First-principles data

Compound & Symmetry & System & experimental value & Theory & Remark & Result \\
\hline
(010) ordered Ga0.75Al0.25N surface & No. 12 & 7.5 Å thick film & - & r2SCAN+D4 & - & surface energy 2.76 J/m^2 \\
orthorhombic GeS & No. 62 & - & smallest direct gap = 1.59 eV (single crystal, 295 K, photoreflectance) & HSE06 & - & theoretical direct gap Eg,dir 1.824 eV \\
(100) ordered Ba0.5Sr0.5F2 surface & No. 31 & 8.0 Å thick film & - & HSE06@PBE & - & electron affinity 0.90 eV \\
InSb3Se4TeS & - & sheet & - & SCAN & doubtful: it includes the strain energy of another functional's geometry & mixing enthalpy ΔH_mix with respect to InSb3Se4Te2 and InSb3Se4S2 in the same 2D structure 22.89 meV per atom \\
ordered Zr0.4Ti0.6N & No. 166 & - & - & r2SCAN+D3(BJ) & - & near-Fermi-level density of states (DOS, window half-width ≈ 0.4 eV) 0.375 states/eV per atom \\
(100) Si3CGe2 surface & No. 44 & 5.5 Å thick film & - & PET-MAD-S 1.6 (machine-learned potential) & - & surface energy 1.23 J/m^2 \\
CaF2 & Fm-3m & (111) surface, 9.4 Å film & surface energy = 0.45 J/m² (single crystal, (111) face, low temperature, cleavage) & PET-MAD-S 1.6 (machine-learned potential) & - & surface energy 0.50 J/m^2 \\
C15 ZrV2 & Fd-3m & Ti substituting for Zr, 12.5% Ti & - & PBEsol & doubtful & near-Fermi-level density of states (DOS, window half-width ≈ 0.4 eV) 1.683 states/eV per atom \\
ordered W0.5Mo0.5O3 & No. 99 & neutral Mo-on-W antisite defect, vs. pure elements, 32 atoms/cell & - & LDA & doubtful: it includes the strain energy of another functional's geometry & E_f 0.99 eV \\
Mo5As4 & No. 87 & - & - & PBEsol & - & E_f -0.33 eV per atom \\
SiO2 & - & (100) film, about 8 Å thick, with Se for the outermost O & - & HSE06 & - & electron affinity 1.92 eV \\
W2MoS3Se3 & No. 8 & - & - & vdW-DF-cx & doubtful: it includes the strain energy of another functional's geometry & E_f -0.80 eV per atom \\
B2 PdCu & - & - & a = 2.99 Å (CsCl type) & PBEsol & - & cell parameter a 2.962 Å; theoretical density 10.87 g/cm^3; average nearest-neighbour interatomic distance 2.565 Å; shortest nearest-neighbor distance 2.565 Å \\
ordered BaZr0.25Ti0.75O3 & No. 229 & - & - & PBEsol & - & theoretical density 6.225 g/cm^3; average nearest-neighbour interatomic distance 2.152 Å; cell parameter a 8.046 Å; average distance from Ti to its 6 nearest neighbors 1.990 Å; average distance from Zr to its 6 nearest neighbors 2.077 Å \\
(110) PtNi5 surface & No. 47 & 8.4 Å thick film & - & LDA & - & E_vac − EF 5.46 eV \\
In2Ga2Al2Sb5As & No. 156 & large pair separation & - & PBEsol & doubtful & energy change ΔE on forming the pair from isolated defects -0.178 eV \\
IrGe & - & (001) film, about 9 Å thick, with Ga for the outermost Ge & - & PBEsol & - & E_vac − EF 4.49 eV \\
ZnGePAs & R3m & - & - & SevenNet-0 (machine-learned potential) & - & lowest zone-center optical phonon frequency (negative if imaginary) 61.30 1/cm \\
ordered WS0.5Se1.5 & No. 31 & Sb incorporated on the Se sublattice (site 1 of 3), 16.7% Sb doping & - & PBE+D3(BJ) & - & theoretical largest gap near EF 0.473 eV; theoretical E_LUMO − E_HOMO 0.000 eV \\
(10-10) InSn surface & No. 194 & 4.0 Å thick film & bulk InSn (phase not stated): band gap = 0 eV (a metal, no gap) & r2SCAN & - & theoretical bandgap energy 0.00 eV \\
(001) SrCaSi surface & No. 62 & 18.0 Å thick film & - & PBE & - & electron affinity 1.01 eV \\
galena (PbS) & Fm-3m & neutral Pb vacancy, 32-atom cell, Pb-rich & - & LDA & doubtful: it includes the strain energy of another functional's geometry & E_f 2.83 eV \\
MoSeTe & No. 164 & - & - & rev-vdW-DF2 & - & cell parameter a 3.418 Å; lattice parameter c 13.56 Å; theoretical density 7.322 g/cm^3; average nearest-neighbour interatomic distance 2.610 Å; mean layer spacing 6.779 Å \\
(100) ε-Ti2N surface & - & 9.8 Å thick film & - & PET-OMAD-S (machine-learned potential) & - & surface energy 2.51 J/m^2 \\